Task: estimate the r2SCAN result for C$_4$NV$_4$W (space group R$\bar{3}$m).
Answer: density of states within about 0.2 eV of the Fermi energy 0.501 states/eV per atom

Q: What does PBEsol give for Ta3Nb (space group Cmcm) (+3.38% shear strain between [001] and [100])?
A: The density of states within about 0.2 eV of the Fermi energy is 1.333 states/eV per atom, the E(ε) − E(0) is 4.007 meV atom⁻¹ and the shear stress is 2.118 GPa.

Experimentally, GeMn3 (Pm-3m) has an ordered moment of 0.87 μB (powder, for Mn, saturation magnetisation per Mn).
Task: estimate the WC result for L12 GeMn$_3$.
Answer: density of states within about 0.2 eV of the Fermi energy 1.182 states/eV per atom, average Fermi velocity 1.364 10⁵ m/s, spin polarisation in the vicinity of the Fermi level -53.50 % and largest single-site spin moment (m$_{max}$) 2.334 μB

When unstrained Fe2Zr (Fd-3m) is measured, the ordered moment is 2.11 μB (single crystal, for Fe, 4.2 K, polarized and unpolarized neutron diffraction).
Q: What does AM05 give for C15 Fe$_2$Zr (biaxially strained by -1.5% in the (001) plane)?
A: The density of states within about 0.2 eV of the Fermi energy is 0.921 states/eV per atom, the spin polarisation in the vicinity of the Fermi level is -14.19 % and the largest single-site spin moment (m$_{max}$) is 1.651 μB.

Q: What does r²SCAN+rVV10 give for Ge$_2$Se$_6$Te (space group C2/m)?
A: The density of states within about 0.2 eV of the Fermi energy is 0.143 states/eV per atom.

Q: What does HSE06 give for CuGe (space group Immm) (cell parameters taken from CuSi)?
A: The density of states within about 0.2 eV of the Fermi energy is 0.238 states/eV per atom and the average Fermi velocity is 9.670 10⁵ m/s.

Q: What does M06-SX give for Au$_3$Pt$_5$ (space group R$\bar{3}$m) (remark: doubtful)?
A: The density of states within about 0.2 eV of the Fermi energy is 0.386 states/eV per atom.

Task: estimate the LDA result for GeOs$_2$PY (space group I4mm).
Answer: density of states within about 0.2 eV of the Fermi energy 0.369 states/eV per atom

Task: estimate the HSE06+D3(BJ) result for HfTe$_6$Ti$_2$ (space group P$\bar{3}$1m) (remark: doubtful: the average over energy may be far from the value at the Fermi level itself, and can even change the other way).
Answer: density of states within about 0.2 eV of the Fermi energy 0.239 states/eV per atom

Q: What does WC give for Bi$_2$Cd$_2$Sr (space group P$\bar{3}$m1)?
A: The density of states within about 0.2 eV of the Fermi energy is 0.067 states/eV per atom.

Q: What does HSE06 give for NbSnPtSe6 (space group R3) (on the lattice of NbSnPtS6)?
A: The density of states within about 0.2 eV of the Fermi energy is 0.369 states/eV per atom.

Task: estimate the rev-vdW-DF2+SOC result for CrCu$_2$I$_6$ (space group R3).
Answer: density of states within about 0.2 eV of the Fermi energy 0.737 states/eV per atom, largest single-site spin moment (m$_{max}$) 2.944 μB and max. abs. orbital moment on a single atom 0.025 μB

Task: estimate the MS1 result for Ce2GeCl2 (space group P-3m1).
Answer: density of states within about 0.2 eV of the Fermi energy 0.798 states/eV per atom, spin polarisation in the vicinity of the Fermi level 98.09 % and largest single-site spin moment (m$_{max}$) 0.907 μB

Q: What does LDA (VWN) give for MgPd$_2$SrZn (space group I$\bar{4}$m2)?
A: The density of states within about 0.2 eV of the Fermi energy is 0.362 states/eV per atom.

Task: estimate the PBEsol result for Cd$_2$Ga$_2$Sn$_3$ (space group P$\bar{1}$).
Answer: density of states within about 0.2 eV of the Fermi energy 0.394 states/eV per atom

Task: estimate the r2SCAN result for Ce2Ir3PdSi4 (space group P-4m2) (at 7.5 GPa) (remark: doubtful: the average over energy may be far from the value at the Fermi level itself, and can even change the other way).
Answer: density of states within about 0.2 eV of the Fermi energy 0.778 states/eV per atom

Q: What does HSE06 give for Al$_2$Pt (space group I4/mmm)?
A: The density of states within about 0.2 eV of the Fermi energy is 0.196 states/eV per atom and the average Fermi velocity is 11.29 10⁵ m/s.

Task: estimate the PBEsol result for Ru5CoAl4 (space group P4/mmm).
Answer: density of states within about 0.2 eV of the Fermi energy 0.919 states/eV per atom, spin polarisation in the vicinity of the Fermi level -2.99 % and largest single-site spin moment (m$_{max}$) 1.176 μB

Q: What does HSE06 give for Nb (space group Im-3m) (-3% uniaxial strain along [001], other dimensions held)?
A: The density of states within about 0.2 eV of the Fermi energy is 1.230 states/eV per atom and the average Fermi velocity is 6.778 10⁵ m/s.

Q: What does r2SCAN give for Fe$_2$PtV$_3$ (space group P3m1) (cell parameters taken from Mn$_3$Fe$_2$Pt)?
A: The density of states within about 0.2 eV of the Fermi energy is 1.210 states/eV per atom.

Q: What does r2SCAN give for GeLaNi$_2$ (space group Cmcm) (biaxially strained by +1.6% in the (001) plane, cell otherwise fixed)?
A: The density of states within about 0.2 eV of the Fermi energy is 0.716 states/eV per atom, the E(ε) − E(0) is 6.552 meV atom⁻¹ and the avg. in-plane stress (+ = tension) is 3.582 GPa.

Q: What does HSE06 give for GeTa$_8$ (space group I4/mmm) (cell parameters taken from Ta$_8$Sn)?
A: The density of states within about 0.2 eV of the Fermi energy is 0.715 states/eV per atom.

Q: What does r2SCAN give for Ni$_3$P (space group P6$_3$22)?
A: The density of states within about 0.2 eV of the Fermi energy is 0.410 states/eV per atom, the elastic tensor component C$_{11}$ is -314.2 GPa, the elastic tensor component C$_{12}$ is 715.0 GPa, the elastic tensor component C$_{13}$ is 153.5 GPa, the elastic tensor component C$_{33}$ is 196.7 GPa and the elastic tensor component C$_{44}$ is 10.28 GPa.

Q: What does r2SCAN give for CSi$_4$ (space group Imm2)?
A: The density of states within about 0.2 eV of the Fermi energy is 0.040 states/eV per atom.

Task: estimate the mBEEF result for AsGa (space group P2/m).
Answer: density of states within about 0.2 eV of the Fermi energy 0.454 states/eV per atom and average Fermi velocity 12.17 10⁵ m/s

Task: estimate the PBEsol result for Cd3Zn2Se3Te2 (space group R3m) (at 2 GPa).
Answer: density of states within about 0.2 eV of the Fermi energy 0.281 states/eV per atom

Task: estimate the HSE06 result for Ba$_2$Li$_3$Se$_2$Te$_2$ (space group I4/mmm).
Answer: density of states within about 0.2 eV of the Fermi energy 0.134 states/eV per atom

Q: What does r²SCAN-L give for AlOs$_4$ (space group I4/m)?
A: The density of states within about 0.2 eV of the Fermi energy is 0.934 states/eV per atom.

Task: estimate the LDA result for VPd5Si (space group P4/mmm).
Answer: density of states within about 0.2 eV of the Fermi energy 0.791 states/eV per atom, spin polarisation in the vicinity of the Fermi level 85.53 % and largest single-site spin moment (m$_{max}$) 1.292 μB

Q: What does WC give for Ca2CuO3 (space group Immm) (at 15 GPa)?
A: The density of states within about 0.2 eV of the Fermi energy is 0.111 states/eV per atom.

Task: estimate the PBEsol result for As$_2$Ga$_5$N$_2$P (space group Imm2).
Answer: density of states within about 0.2 eV of the Fermi energy 0.025 states/eV per atom

Q: What does PBEsol give for Pb$_3$Te$_5$Zn$_2$ (space group R$\bar{3}$m) (cell parameters taken from Pb$_3$Cd$_2$Te$_5$)?
A: The density of states within about 0.2 eV of the Fermi energy is 0.126 states/eV per atom.